Calculated properties

Y4Se5S in P-1 was studied in PET-MAD-S 1.6 (machine-learned potential), where its formation energy equals -2.21 eV per atom.
Pt3Ag in C2/m was studied in HSE, where its volume equals 15.6 Å³ per atom. Experiment gives Pt3Ag (Pm-3m) a volume of 14.83 Å³/atom (diffraction).
RbBrF in I4/mmm was studied in PET-MAD-S 1.6 (machine-learned potential), where its volume equals 26.7 Å³ per atom.
CdZn2SSe2 in Cm (+3% uniaxial strain along [100], other dimensions held) was studied in HSE, where its calculated smallest direct gap equals 1.938 eV.
Ca2Li3Ga in Cm was studied in HSE, where its volume equals 25.2 Å³ per atom.
Within GGA-PBEsol, AgAlTe2 in I-42d (remark: without LO-TO splitting) is found to have a highest zone-center phonon of 311 cm⁻¹.
NaHfZrN3 in C2/m was studied in optB88-vdW (remark: doubtful), where its electron effective mass equals 0.74 electron masses.
Al5C3N in P6_3mc (+1% uniaxial strain along [11-20]) was studied in r²SCAN, where its static dielectric constant equals 14.2.
SOCl2 in P21/m (at 4 GPa) was studied in HSE03, where its calculated band gap equals 3.77 eV.
Within r²SCANh, GaAl2NP2 in P3m1 (+1% biaxial strain in the (0001) plane, other dimensions held) is found to have a calculated smallest direct gap of 1.028 eV.
Within r²SCAN, InAl3PAs3 in Pmm2 (-3% uniaxial strain along [010], other dimensions held) is found to have a mean distance to the nearest neighbour of 2.429 Å, a shortest distance from As to its first shell of neighbours of 2.419 Å and a longest distance from As to its first shell of neighbours of 2.585 Å.
Within vdW-DF3-opt1, 1T-HfSe2 (-0.8% uniaxial strain along [1-100]) (remark: without LO-TO splitting) is found to have a highest zone-center phonon of 218 cm⁻¹.
PbCd3Se2Te2 in Amm2 was studied in PBEsol+D3(BJ), where its calculated band gap equals 0.83 eV.
Within PET-MAD-S 1.6 (machine-learned potential), ScAlN2 in P-4m2 (at 4.5 GPa) is found to have a mean lattice thermal conductivity at 300 K of 94.52 W/(m K), a lattice thermal conductivity across the c axis at 300 K of 107.6 W/(m K), a lattice thermal conductivity along the c axis at 300 K of 68.37 W/(m K) and a mean lattice thermal conductivity at 300 K with a single isotope of each element of 94.59 W/(m K).
Within LDA, BaRhPO6 in P312 is found to have a calculated band gap of 0.00 eV.
LaZrPd2Sb2 in P-3m1 was studied in LDA, where its density of states within about 0.2 eV of the Fermi level equals 0.542 states/eV per atom.